## HfW₂Mo₃N₆ [P3̄m1]
PET-OMAD-S (machine-learned potential) results
lowest optical-branch frequency at the BZ center (negative for an imaginary mode): 77.31 cm⁻¹

## BaCaTi2O6 [Pm]
HSE06 hybrid DFT results
theoretical VBM–CBM gap: 3.57 eV

## ordered Ta₀.₅Nb₀.₅As [Imm2]
r2SCAN meta-GGA results
E_f: -0.71 eV/atom

## Al₃B₃N₅P [P3m1]
rev-vdW-DF2 results
hole effective mass (harmonic mean over directions): 0.117 m₀

## Mo6C5 [C2/m]
PET-OMAD-S (machine-learned potential) results
E_f: -0.06 eV/atom

## InGaAl₂N₄ [Cm], (001) biaxial strain, ε = -1%
DFT (PBE) results
electron band mass: 0.19 m₀

## rock-salt aluminum nitride
GW (G0W0@PBE) results
theoretical min. direct gap: 7.169 eV
lab value: AlN (F-43m): smallest direct gap 5.93 eV (film, spectroscopic ellipsometry)

## 2H-MoTe2 [P63/mmc]
GW (G0W0@PBEsol) results
theoretical VBM–CBM gap: 0.89 eV
lab value: band gap 0.88 eV (2H, 300 K, infrared measurement at ambient conditions)

## ordered W₀.₅Mo₀.₅Co₃ [P6̄m2], -1% strain applied along the [112̄0] axis
DFT (PBE) results
magnetic moment per atom: 0.23 μ_B/atom

## MnNiV2O7 [C2]
DFT (PBE) results
remark: not the ground state
E_f: -1.90 eV/atom

## InGa₅NSb₅ [Pmm2]
DFT (PBEsol) results
V/N: 25.8 Å^3/atom

## cubic PZO
DFT (PBEsol) results
remark: without LO-TO splitting
top zone-centre optical mode: 556 cm⁻¹